Crystal & Symmetry & Functional & Atomic volume [Å^3/atom] & expt. \\
\hline
Pt$_4$Ge$_4$Te$_3$S & R3 & PBEsol & 20 & - \\
Co2B & I4/mcm & LDA & 8 & volume = 8.85 Å³/atom (diffraction) \\